[DFT (PBEsol)] As2MgO8Si (space group Amm2, no. 38), +1% uniaxial strain along [010]: volume = 11.4 Å3/atom
[PET-OMat-S (machine-learned potential)] AlB4Fe4In (space group Cmmm, no. 65) (remark: not the ground state): polycrystalline shear modulus in the Voigt-Reuss-Hill approximation = 80.01 GPa, E_VRH = 209.3 GPa, Hill-averaged Poisson ratio = 0.308, longitudinal acoustic velocity (polycrystalline average) = 6.456 km/s, polycrystalline shear wave velocity = 3.399 km/s, elastic Debye temperature θD = 528.9 K
[DFT (PBEsol)] O6RuSr2Ti (space group P4/mmm, no. 123), at 4.5 GPa: net magnetic moment μ = 0.05 μB per atom
[PBE+U] CuZnCr4O8 (space group F-43m): unit-cell edge length a = 8.472 Å
[optB88-vdW] cubic CsPbCl3 (space group Pm-3m): volume = 36.8 Å3/atom [experimental value: volume 35.22 Å³/atom (diffraction)]
[GFN1-xTB (tight binding)] C5HfSi4 (space group R3m, no. 160) (remark: without LO-TO splitting): ω_max(Γ) = 854 cm⁻¹
[LAK] As2Ga5P2Sb (space group R3m, no. 160): me* = 0.17 m_0
[rigid-ion Morse (force field)] Al2Mg3O6 (space group R3m, no. 160), +1.6% biaxial strain in the (0001) plane, other dimensions held: strain energy Es = 6.373 meV per atom, ⟨σ∥⟩ (tension positive) = 5.872 GPa